First-principles data

Compound	Space group	Case	Theory	Result	lab value
wolframite-type MgWO4	P2/c	on the r2SCAN structure	CAM-B3LYP	calculated band gap 8.04 eV	optical gap 4.17 eV (at an unstated temperature, by ultraviolet–visible spectroscopy, on a sample made by solid-state reaction)
KSb5S8	Pc	-	r2SCAN+D3	length of lattice vector a 8.183 Å; lattice parameter b 19.417 Å; unit-cell parameter c 12.068 Å; β 131.19 °	-